{"formula": "WAsBr", "sg": "P-6m2, hexagonal", "xc": "PBE+D3(BJ)", "unit-cell parameter a [angstrom]": 3.123, "lattice parameter c [angstrom]": 13.61, "volumetric mass density [g/cm3]": 9.780, "mean NN distance [angstrom]": 2.629}
{"formula": "Ba2LaTaO6 (barium lanthanum tantalum oxide)", "sg": "Pmm2, orthorhombic", "case": "under an applied pressure of 4 GPa", "xc": "PBEsol", "calculated lowest direct band-gap energy E_dir [eV]": 2.676}
{"formula": "KAlF4 (potassium aluminum fluoride)", "sg": "I-4m2, tetragonal", "xc": "PET-OMAD-S (machine-learned potential)", "cell volume per atom [Å^3/atom]": 15.5, "expt.": "KAlF4 (P4/mbm): volume = 13.06 Å³/atom (diffraction)"}
{"formula": "intermetallic TaNb", "sg": "Cmmm, orthorhombic", "xc": "optB86b-vdW", "cell volume per atom [Å^3/atom]": 17.9}
{"formula": "YN", "sg": "F-43m", "xc": "PBEsol", "transverse elastic wave velocity in the polycrystal [km s⁻¹]": 2.583, "θD from elastic constants [K]": 332.1}
{"formula": "CdZnTe2", "sg": "P3m1", "case": "+3% biaxial strain in the (0001) plane", "xc": "PBE+SOC", "calculated band gap [eV]": 0.52}
{"formula": "Sn6C5", "sg": "C2/m", "xc": "PET-OMat-S (machine-learned potential)", "ΔEf [eV per atom]": 1.17}
{"formula": "VN (vanadium nitride)", "sg": "P63/mmc, hexagonal", "xc": "PBE", "lowest q = 0 optical phonon frequency ν_opt (minus sign if imaginary) [1/cm]": 242.9}
{"formula": "InGa3Sb4 (indium gallium antimonide)", "sg": "P3m1, trigonal", "xc": "LDA", "cell volume per atom [Å^3/atom]": 29.3}
{"formula": "Ti5CN4", "sg": "R-3m", "case": "+2% biaxial strain in the (0001) plane", "xc": "PBE", "D(E) averaged from about 0.2 eV below to about 0.2 eV above EF [states/eV per atom]": 0.388}
{"formula": "SrGdCuO4 (strontium gadolinium copper oxide)", "sg": "I4mm, tetragonal", "xc": "MACE-MPA-0 (machine-learned potential)", "ΔEf [eV per atom]": -2.34}
{"formula": "TiTaNb2N4", "sg": "P4/mmm", "case": "at 6 GPa", "xc": "PBEsol", "cell volume per atom [Å^3/atom]": 10.0}
{"formula": "rock salt RbF", "sg": "Fm-3m, cubic", "case": "-3% biaxial strain in (110), no Poisson relaxation", "xc": "RPBE+D3", "lowest q = 0 optical phonon frequency ν_opt (minus sign if imaginary) [1/cm]": 146.9}
{"formula": "Ti2CO", "sg": "R-3m, rhombohedral", "case": "+2% (11-20) biaxial strain", "xc": "LDA", "calculated band gap [eV]": 0.00}
{"formula": "Pb2ZrTiO6 (lead zirconium titanium oxide)", "sg": "Pmm2, orthorhombic", "case": "input geometry: Pmm2, No. 25", "xc": "PBE", "remark": "doubtful", "CBM effective mass [m₀]": 1.15}
{"formula": "Zn2SSe", "sg": "Cm", "case": "+3.6% shear strain between [001] and [010]", "xc": "PBEsol", "harmonic average of the effective mass of holes over crystal directions [m₀]": 0.353, "strain energy per atom [meV atom⁻¹]": 2.496, "τ_shear [GPa]": 1.069}